calcium tetraborate (Pmn2₁), (210)-oriented surface
functional: DFT (r2SCAN)
surface energy: 1.21 J/m2

ordered Hf₀.₂₅Zr₀.₇₅ (P6₃/mmc)
functional: RPBE
remark: −1.80 eV and −1.88 eV on other faces
adsorption energy of OH by RPBE: -2.16 eV

NaGaTe₂ (sodium gallium telluride) (I4/mcm), (100)-oriented surface
functional: DFT (r2SCAN)
adsorption energy of whole CH4 in r2SCAN: -0.09 eV

Pr-Ni-Hg compound Pr₂Ni₂Hg (Cmmm)
functional: DFT (r2SCAN)
shear modulus: 24 GPa
Young's modulus: 65 GPa

Ca-Zn compound CaZn₅ (P6/mmm)
functional: DFT (r2SCAN)
shear modulus: 48 GPa
Young's modulus: 118 GPa

KLaP₂S₆ (P2₁/c)
functional: r2SCAN+rVV10
volume: 24.0 Å³/atom
lab value: volume 24.10 Å³/atom (169 K, diffraction)

Pd₃Se₂ (palladium selenide) (R32), (101̄1)-oriented surface
functional: the study of adsorption in HSE06 (starting from r2SCAN's structures)
adsorption energy of OH by HSE06: 1.24 eV
adsorption energy of O by HSE06: 2.47 eV
adsorption energy of O less that of OH by HSE06: 1.23 eV

Sm₂PtO₄ (samarium platinum oxide) (Cmce)
functional: DFT (r2SCAN)
shear modulus: 29 GPa
Young's modulus: 82 GPa

orthorhombic magnesium tin nitride
functional: DFT (r2SCAN)
density: 5.11 g/cm³
energy above competing phases: -108 meV/atom
cohesive energy: 4.12 eV/atom

Ba8V2ON8 (P-1), (011) surface
functional: r2SCAN+rVV10
remark: may be polar
surface energy: 0.87 J/m2

SrMg2Ga2N4 (Cm), (40-1) surface
functional: DFT (r2SCAN)
surface energy: 1.20 J/m2

Rb-Ba-Bi compound RbBa₂Bi₅ (Cmc2₁)
functional: r2SCAN+rVV10
computed band gap: 0.09 eV

Ag2Ga2Se3S (C2), Ni on Ga's site
functional: the study of a defect (r2SCAN, against HSE06's band edges)
defect's formation energy in mid-gap, under the growth that favours it: 0.67 eV

ordered In₀.₅Ga₀.₅N (Pna2₁), (010)-oriented surface
functional: DFT (r2SCAN)
surface energy: 1.68 J/m2

ZnHfO3 (R-3)
functional: DFT (r2SCAN)
formation energy: -2.82 eV/atom

Ba3MgO4 (Pnma)
functional: r2SCAN+rVV10
formation energy: -2.77 eV/atom

CuHg₂AlS₄ (copper mercury aluminum sulfide) (I4̄)
functional: a fit to the RPA's screening (on r2SCAN's bands)
inverse range of the screening: 1.24 Å⁻¹

Ca-Ag-In compound CaAg₅In (Pnma), (010)-oriented surface
functional: DFT (r2SCAN)
work function: 3.81 eV

La₂Ni₄GeSb₃ (P4̄m2), (112)-oriented surface
functional: the study of adsorption in HSE06+D4 (starting from r2SCAN's structures)
adsorption energy of H by HSE06+D4: -0.43 eV
adsorption energy of CO by HSE06+D4: -1.86 eV
adsorption energy of H less that of CO by HSE06+D4: 1.42 eV

Tb₃Si₂S₈I (C2/c)
functional: hybrid DFT (HSE06)
remark: 4f levels left out
computed band gap: 3.38 eV

chalcopyrite cadmium germanium phosphide (I4̄2d)
functional: optB86b-vdW
formation energy: -0.09 eV/atom
lab value: formation enthalpy -97.2 kJ/mol, or -0.252 eV/atom

KCaAs (potassium calcium arsenide) (P4/nmm)
functional: r2SCAN+rVV10
volume: 32.8 Å³/atom

Hg8Cd7PdO16 (C2/m)
functional: DFT (PBEsol)
volume: 15.5 Å³/atom

YOs2SiC (Cmcm)
functional: r2SCAN+rVV10
density: 11.24 g/cm³
energy above competing phases: -20 meV/atom
cohesive energy: 7.40 eV/atom
states at Fermi level: 0.41 per eV per atom

Ni-In compound NiIn₂ (I4/mmm), (112)-oriented surface
functional: the study of adsorption in the RPA (on RPBE's orbitals and structures)
energy of CO on one atom less that at its best other site, in the RPA: -0.08 eV

Dy-Al compound Dy₃Al (P6₃/mmc)
functional: DFT (r2SCAN)
bulk modulus: 54 GPa

Na₂SrI₄ (sodium strontium iodide) (Cmmm), (110)-oriented surface
functional: r2SCAN+rVV10
surface energy: 0.21 J/m2

Cu₄TiTe₄ (copper titanium telluride) (P4̄3m)
functional: DFT (r2SCAN)
computed band gap: 1.17 eV

SrMnN2 (P21/c), (110) surface
functional: DFT (r2SCAN)
surface energy: 0.98 J/m2

Mg-Cu-Zn compound Mg₂Cu₃Zn (P3̄m1)
functional: r2SCAN+rVV10
magnetic moment: 0.00 μB/atom

Y2Hf2N3 (R-3m), (10-17) surface
functional: RPBE
adsorption energy of N by RPBE: -2.58 eV
adsorption energy of NH2 by RPBE: -1.38 eV
adsorption energy of N less that of NH2 by RPBE: -1.20 eV

MgHfO3 (R-3)
functional: hybrid DFT (HSE06)
magnetic moment: 0.00 μB/atom